Computed values

Ba2 Mo1 O4 (I4/mmm, #139) by r²SCAN => bulk modulus 125 GPa
K3 Ni1 S2 (R-3c, #167) by r2SCANh (remark: the magnetic order is undecided) => net moment 0.17 μB/atom
Chevrel-phase Mo3Te4 by r2SCAN+rVV10 => volume 25.6 Å³/atom; vs measured: volume = 24.94 Å³/atom (293 K, diffraction)
Hg1 Ti1 (P4/nmm, #129), spin polarisation off by r²SCAN => volume 18.7 Å³/atom; vs measured: Hg1 Ti1 (P4/mmm): volume = 18.29 Å³/atom (diffraction)